Calculated properties

Q: What does r2SCAN+rVV10 give for PbTaCSn (space group R3m, rhombohedral)?
A: The electronic density of states near the Fermi level (within about 0.2 eV) is 0.545 states/eV per atom.

Task: estimate the DFT (PBE) result for MgCd2Zn2O5 (space group C2/m, monoclinic) (-2.25% strain along the [100] axis, no transverse cell relaxation).
Answer: mean nearest-neighbour (NN) spacing 2.125 Å, shortest Zn nearest-neighbour distance 2.105 Å and longest Zn–X distance (X = first-shell neighbor) 2.299 Å

Task: estimate the r2SCAN meta-GGA result for Al2PAs (space group P3m1, trigonal) (biaxial ε∥ = +1.5%, (0001) plane).
Answer: elastic strain energy 5.539 meV/atom and ⟨σ∥⟩ (tension positive) 2.670 GPa

Task: estimate the DFT (PBEsol) result for MnZnO2 (space group P-6m2) (remark: not the ground state).
Answer: heat of formation -1.3 eV/atom

Q: What does PBE+D3(BJ) give for LiCuF2 (space group P4/mmm, tetragonal)?
A: The cell volume per atom is 11 Å^3/atom.

Q: What does r2SCAN meta-GGA give for MgZn4O5 (space group C2/m, monoclinic) ((001) biaxial strain, ε∥ = -1.5%, ε⊥ = 0)?
A: The CBM effective mass is 0.26 m_e.

Task: estimate the MACE-MPA-0+D3(BJ) (machine-learned potential) result for ZrS3 (space group P21/m).
Answer: cell volume per atom 21 Å^3/atom

As measured, Ti (P63/mmc) has a volume of 17.66 Å³/atom (diffraction).
Task: estimate the CHGNet 0.3.0 (machine-learned potential) result for alpha-Ti (space group P63/mmc).
Answer: cell volume per atom 17 Å^3/atom

Task: estimate the PBEsol+D3(BJ) result for B2PAs (space group P-4m2).
Answer: Voigt–Reuss–Hill shear modulus 148.1 GPa, E_VRH 340.4 GPa, elastic stiffness coefficient c11 376.4 GPa, elastic stiffness coefficient c12 27.37 GPa and elastic stiffness coefficient c13 82.55 GPa

Q: What does PET-OMat-S (machine-learned potential) give for CaPb3 (space group Pm-3m) (remark: without LO-TO splitting)?
A: The highest Γ-point phonon frequency is 142 1/cm.

Task: estimate the DFT (PBE) result for Y4GaN5 (space group R-3m, rhombohedral).
Answer: cell volume per atom 14 Å^3/atom

Task: estimate the PET-OMat-S (machine-learned potential) result for Ta2Nb2TiWN6 (space group P-6, hexagonal).
Answer: cell volume per atom 11 Å^3/atom

Q: What does DFT (PBE) give for TiMo3S8 (space group P-6m2, hexagonal) (remark: doubtful: it includes the strain energy of another functional's geometry)?
A: The heat of formation is -0.9 eV/atom.

Task: estimate the PET-OMat-S (machine-learned potential) result for ZnSnN2 (space group Cm, monoclinic).
Answer: cell volume per atom 14 Å^3/atom

Q: What does DFT (PBE) give for InGaSb2 (space group P3m1, trigonal) ([1-100] axis strained uniaxially by -1.5%)?
A: The ⟨ε⊥⟩ is 0.377 %.

Task: estimate the DFT (PBEsol) result for Cs2TiPCl (space group P-6m2, hexagonal).
Answer: calculated energy gap 0.0 eV

Q: What does DFT (PBEsol) give for CuO2 (space group Fd-3m, cubic)?
A: The electronic density of states near the Fermi level (within about 0.4 eV) is 1.108 states/eV per atom and the largest local magnetic moment (spin contribution) is 0.000 μ_B.

Task: estimate the PBE+D3(BJ)-ATM result for InGaAl2N4 (space group P-6m2, hexagonal) (under 4 GPa).
Answer: cell volume per atom 11 Å^3/atom

Q: What does EAM (force field) give for NiAl2 (space group C2/m) (-2.25% biaxial strain in the (001) plane, other dimensions held)?
A: The elastic strain energy is 15.66 meV/atom and the ⟨σ∥⟩ (tension positive) is -9.116 GPa.

Q: What does DFT (PBE) give for Al3As2Sb (space group Imm2, orthorhombic) (remark: without LO-TO splitting)?
A: The highest Γ-point phonon frequency is 341 1/cm.

Task: estimate the DFT-LDA result for RuCo3NiSi10 (space group Cm).
Answer: electronic density of states near the Fermi level (within about 0.4 eV) 0.357 states/eV per atom

Q: What does r2SCAN+rVV10 give for CdGePb2O4 (space group I4mm, tetragonal)?
A: The calculated minimum vertical band gap is 0.860 eV.

Task: estimate the r2SCAN meta-GGA result for Ta2Nb2AsP3 (space group C2) (+1% uniaxial strain along [100]) (remark: doubtful).
Answer: electronic density of states near the Fermi level (within about 0.2 eV) 0.091 states/eV per atom

Q: What does DFT (PBEsol) give for BaSr2O3 (space group P-3m1) (remark: doubtful)?
A: The harmonic mean of the directional hole effective masses is 1.093 m_e.

Q: What does r2SCAN meta-GGA give for Cd2SSe (space group P4/mmm) (remark: doubtful: the gap is so narrow that the bands may be crossed or inverted)?
A: The calculated minimum vertical band gap is 1.045 eV.

Task: estimate the PBE+D3(BJ) result for Zn2CdHgSe4 (space group P-42m, tetragonal) (remark: doubtful: it includes the strain energy of another functional's geometry).
Answer: heat of formation -0.5 eV/atom

Q: What does r2SCAN meta-GGA give for orthorhombic LaScO3 (space group Pnma, orthorhombic)?
A: The CBM effective mass is 1.27 m_e.

Task: estimate the DFT-LDA result for Zr4TaC5 (space group I4/mmm, tetragonal).
Answer: cell volume per atom 12 Å^3/atom

Task: estimate the MACE-MPA-0 (machine-learned potential) result for LaYCr2O6 (space group R3, rhombohedral).
Answer: elastic stiffness coefficient c44 78.81 GPa, Hill-averaged Poisson ratio 0.297, aggregate compressional wave velocity VP 6.710 km/s, aggregate shear-wave velocity VS 3.604 km/s and θD from the mean sound velocity 523.8 K

Q: What does DFT (PBEsol) give for Ta3VO10 (space group Cm, monoclinic) (remark: doubtful)?
A: The CBM effective mass is 0.72 m_e.

Task: estimate the HSEsol result for Hf3TiO8 (space group Amm2, orthorhombic).
Answer: calculated energy gap 4.2 eV

Q: What does r2SCAN+rVV10 give for PbZnO2 (space group Pmma, orthorhombic) (remark: doubtful: it includes the strain energy of another functional's geometry)?
A: The heat of formation is -1.2 eV/atom.